Simulation summary

* In3BP2As2 in Cmm2: r²SCAN0 calculated smallest direct gap 2.000 eV
* monoclinic Pb2YNbO6 in C2/m: M06-SX calculated smallest direct gap 3.494 eV, median photon energy of the optical transitions 7.283 eV
* triclinic Al4SeS3 in P1, on the lattice of Ga4SeS3: r²SCAN0 calculated smallest direct gap 2.758 eV
* monoclinic C10H6B2F4N4 in C2/m, at 2 GPa: evGW0@r²SCAN calculated smallest direct gap 6.794 eV
* LaYTa2O8 in C2, +2% biaxial strain in the (001) plane: HSE06@PBE calculated smallest direct gap 6.232 eV
* orthorhombic GaScB6N8 in Pmm2, at 1 GPa: HSE calculated smallest direct gap 0.949 eV
* tetragonal lithium orthoantimonate in I4/mmm: evGW@r²SCAN calculated smallest direct gap 5.285 eV
* triclinic C18H4Cl4N4S4 in P-1, at 1 GPa: DD-r²SCANH (remark: doubtful: the k-mesh, or the interpolation on it, may be too coarse) calculated smallest direct gap 2.310 eV
* rhombohedral lanthanum aluminum oxide, +2% biaxial strain in the (10-10) plane, other dimensions held: HSE calculated smallest direct gap 5.476 eV, strain energy 10.58 meV/atom, mean biaxial stress (tension positive) 8.310 GPa [experiment: unstrained LaAlO3 (R-3c): band gap 5.6 eV (single crystal, optical measurement)]
* tetragonal Rb2CdGeTe4 in I-42m: HSE calculated smallest direct gap 1.732 eV
* orthorhombic lead metasilicate in Pmmn, on the lattice of PbCO3: LDA calculated smallest direct gap 3.628 eV
* orthorhombic In2GaAlN4 in Amm2: HSE calculated smallest direct gap 1.880 eV, median photon energy of the optical transitions 8.074 eV
* monoclinic KInP2S7 in C2, at 2 GPa: GW (G0W0@r²SCAN) calculated smallest direct gap 3.707 eV
* tetragonal La5AgS8 in I-4: M05-2X calculated smallest direct gap 5.032 eV
* Ba4Sr3MgSi4 in Pm: MGGAC calculated smallest direct gap 0.553 eV
* trigonal antimony tritelluride in P-3m1, +2% uniaxial strain along [1-100]: M05-2X (remark: doubtful) calculated smallest direct gap 2.491 eV